Calculated properties

- Si2N2O (Cmc21): PBEsol+D3(BJ) volume 11.7 Å³/atom [observed: volume 11.70 Å³/atom (diffraction)]
- Mo3WN4 (P3m1), ordered P3m1 structure with 12% unlike-atom pairs: DFT (LDA) DOS within ~0.4 eV of EF 0.390 states/eV per atom, energy relative to the P-3m1 ordering -18.40 meV atom⁻¹
- MoZrTi2Si4 (Pm), uniaxial strain ∥ [100]: +3.6%: DFT (LDA) DOS within ~0.2 eV of EF 0.557 states/eV per atom, ΔE vs. the undeformed cell 15.48 meV atom⁻¹, uniaxial tensile stress (negative in compression) 9.136 GPa
- MoZrN2 (P-6m2), at a pressure of 2.5 GPa: DFT-PBE DOS within ~0.2 eV of EF 0.518 states/eV per atom, average electron speed at the Fermi level 2.642 10⁵ m/s
- ZrW2TiSi4 (Pmm2): DFT (LDA) volume 15.1 Å³/atom
- CdBaF4 (R-3m): SevenNet-0 (machine-learned potential) lowest optical phonon frequency at Γ (imaginary shown as negative) 38.22 cm^-1
- Zn2NCl (P3m1), biaxially strained by +3% in the (0001) plane, cell otherwise fixed: PBE+D3(BJ) lowest optical phonon frequency at Γ (imaginary shown as negative) 69.18 cm^-1
- TaW (Cmmm): MACE-MPA-0 (machine-learned potential) K0 297 GPa